- wolframite-type MgWO4 (P2/c), Si substituting for W, 1 in 4: GGA-PBEsol theoretical widest band gap in the vicinity of the Fermi level 2.646 eV, theoretical occupied-unoccupied gap 0.349 eV; vs observed: undoped MgWO4 (wolframite, monoclinic, P2/c): band gap = 4.06 eV